Calculated properties

We ran LDA on hexagonal V3Pb (P63/mmc) ((0001) in-plane biaxial strain of +0.5%) and found that its density of states within about 0.2 eV of the Fermi level is 1.399 states/eV per atom.

When monoclinic TaNb3N4 (C2/m) (at 2.5 GPa) is calculated with PBEsol, the density of states within about 0.2 eV of the Fermi level is 0.423 states/eV per atom.

When AlV (P4/mmm) is calculated with WC, the density of states within about 0.2 eV of the Fermi level is 0.734 states/eV per atom and the mean Fermi velocity is 3.581 10⁵ m/s.

We ran LDA on hexagonal MoVS4 (P-6m2) and found that its density of states within about 0.2 eV of the Fermi level is 0.480 states/eV per atom, its spin polarisation near the Fermi level is -13.64 % and its largest spin moment on one atom is 0.303 μB.

When orthorhombic IrWO5 (Amm2) (under uniaxial strain of +2% in the [010] direction, other dimensions fixed) is calculated with PBEsol, the density of states within about 0.2 eV of the Fermi level is 0.260 states/eV per atom, the energy relative to the unstrained cell is 6.775 meV/atom and the uniaxial stress, positive in tension is 7.977 GPa.

When orthorhombic zirconium monosilicide (ZrSi) (Cmmm) is calculated with LAK, the density of states within about 0.2 eV of the Fermi level is 0.387 states/eV per atom and the mean Fermi velocity is 5.043 10⁵ m/s.

We ran LAK on L10 NiFe (P4/mmm) (under uniaxial strain of +0.75% in the [001] direction) and found that its density of states within about 0.2 eV of the Fermi level is 0.599 states/eV per atom, its mean Fermi velocity is 5.088 10⁵ m/s, its spin polarisation near the Fermi level is -57.43 % and its largest spin moment on one atom is 3.022 μB. Measurements on unstrained NiFe (alloy, Fm-3m) find an ordered moment of 2.6 μB (for Fe, neutron diffuse scattering).

We ran rev-vdW-DF2 on monoclinic IrNiGeSi (Pm) ((001) in-plane biaxial strain of -2.25%) and found that its density of states within about 0.2 eV of the Fermi level is 0.350 states/eV per atom, its energy relative to the unstrained cell is 12.80 meV/atom and its mean in-plane stress, positive in tension is -6.545 GPa.

We ran revPBE+D3(BJ) on trigonal InB3N4 (P3m1) and found that its density of states within about 0.2 eV of the Fermi level is 0.196 states/eV per atom.

When orthorhombic HfCoPdSi2 (Cmme) is calculated with r2SCAN, the density of states within about 0.2 eV of the Fermi level is 0.533 states/eV per atom.

When monoclinic Co5PdNi (Cm) ((001) in-plane biaxial strain of -2%) is calculated with PBE, the density of states within about 0.2 eV of the Fermi level is 1.095 states/eV per atom, the spin polarisation near the Fermi level is -73.67 %, the largest spin moment on one atom is 1.774 μB and the mean in-plane stress, positive in tension is -6.067 GPa.

We ran PBE on trigonal AlB3N2Sb2 (P3m1) and found that its density of states within about 0.2 eV of the Fermi level is 0.149 states/eV per atom.

We ran PBEsol on trigonal MnSnNP (P3m1) and found that its density of states within about 0.2 eV of the Fermi level is 0.510 states/eV per atom, its mean Fermi velocity is 3.079 10⁵ m/s, its spin polarisation near the Fermi level is -25.81 % and its largest spin moment on one atom is 1.999 μB.

When Ag2Cu3AuSn2 (Pm) (+1% biaxial strain in the (001) plane, other dimensions held) is calculated with revPBE, the density of states within about 0.2 eV of the Fermi level is 0.272 states/eV per atom.

When orthorhombic WMo3N2 (Imm2) is calculated with PBE, the density of states within about 0.2 eV of the Fermi level is 0.555 states/eV per atom.

We ran PBEsol on rhombohedral TaNbSi2 (R-3m) (at 4 GPa) and found that its density of states within about 0.2 eV of the Fermi level is 0.625 states/eV per atom and its mean Fermi velocity is 5.081 10⁵ m/s.

When hexagonal Li2AuP (P63/mmc) ((0001)-plane biaxial strain: +2.4%, cell clamped out of plane) is calculated with PBEsol, the density of states within about 0.2 eV of the Fermi level is 0.074 states/eV per atom, the energy relative to the unstrained cell is 12.17 meV/atom and the mean in-plane stress, positive in tension is 5.056 GPa.

We ran r2SCAN+rVV10 on fluorite-type cobalt disilicide (Fm-3m) and found that its density of states within about 0.2 eV of the Fermi level is 0.318 states/eV per atom and its mean Fermi velocity is 7.987 10⁵ m/s.

When tetragonal InCuH2O2 (P-4m2) is calculated with PBE+D3(BJ) (remark: doubtful), the density of states within about 0.2 eV of the Fermi level is 0.098 states/eV per atom.

When trigonal Cu2AsCl (P3m1) ((0001) in-plane biaxial strain of +2%) is calculated with PBEsol, the density of states within about 0.2 eV of the Fermi level is 0.412 states/eV per atom, the mean Fermi velocity is 4.670 10⁵ m/s, the energy relative to the unstrained cell is 3.238 meV/atom and the mean in-plane stress, positive in tension is 1.655 GPa.

When tetragonal Ni2AlSb (P4mm) ((100) in-plane biaxial strain of +3%) is calculated with PBEsol, the density of states within about 0.2 eV of the Fermi level is 0.396 states/eV per atom and the mean Fermi velocity is 4.877 10⁵ m/s.

We ran rev-vdW-DF2 on rhombohedral PdAu (R-3m) (under uniaxial strain of +2.4% in the [1-100] direction) (remark: doubtful: the average over energy may be far from the value at the Fermi level itself, and can even change the other way) and found that its density of states within about 0.2 eV of the Fermi level is 0.681 states/eV per atom.

We ran PBEsol on gamma′-TiCo3 and found that its density of states within about 0.2 eV of the Fermi level is 1.324 states/eV per atom, its mean Fermi velocity is 2.307 10⁵ m/s, its spin polarisation near the Fermi level is -42.18 % and its largest spin moment on one atom is 0.914 μB.

When Nb2CIn MAX phase (P63/mmc) is calculated with LAK, the density of states within about 0.2 eV of the Fermi level is 0.424 states/eV per atom.

When tetragonal HfVNiSi2 (I-4m2) is calculated with PBE, the density of states within about 0.2 eV of the Fermi level is 0.915 states/eV per atom.

When hexagonal Y2VAs2O2 (P-6m2) (at 2.5 GPa) is calculated with PBE, the density of states within about 0.2 eV of the Fermi level is 0.430 states/eV per atom, the spin polarisation near the Fermi level is 64.41 % and the largest spin moment on one atom is 1.099 μB.

We ran LDA on tetragonal Ni6SbTe2 (I4mm) ((110)-plane biaxial strain: +2%, cell clamped out of plane) and found that its density of states within about 0.2 eV of the Fermi level is 0.700 states/eV per atom and its mean in-plane stress, positive in tension is 5.496 GPa.

We ran r2SCAN on an ultrathin sheet of tantalum disulphide (TaS2) and found that its density of states within about 0.2 eV of the Fermi level is 0.512 states/eV per atom and its mean in-plane Young's modulus of the sheet is 96.70 N/m.

When rock-salt tantalum(IV) carbide is calculated with SCAN, the density of states within about 0.2 eV of the Fermi level is 0.300 states/eV per atom, the mean Fermi velocity is 10.05 10⁵ m/s, the shear modulus (Hill average) is 231.1 GPa, the Young's modulus (Hill average) is 568.1 GPa, the elastic constant C11 is 766.9 GPa and the elastic constant C12 is 140.7 GPa. Measurements on it find a shear modulus of 220 GPa (B1, 300 K), a Young's modulus of 579 GPa, a C11 of 595 GPa (B1, single crystal, ultrasonics) and a C12 of 150 GPa (B1, single crystal, neutron data).

We ran rev-vdW-DF2 on rhombohedral Mn3Te4 (R-3m) and found that its density of states within about 0.2 eV of the Fermi level is 0.900 states/eV per atom, its spin polarisation near the Fermi level is -0.46 % and its largest spin moment on one atom is 3.030 μB.

When monoclinic NbPt2Se6 (C2/m) is calculated with PBE, the density of states within about 0.2 eV of the Fermi level is 0.610 states/eV per atom.

When cubic TiCoZn2 (Fm-3m) is calculated with r2SCAN, the density of states within about 0.2 eV of the Fermi level is 0.540 states/eV per atom and the mean Fermi velocity is 3.648 10⁵ m/s.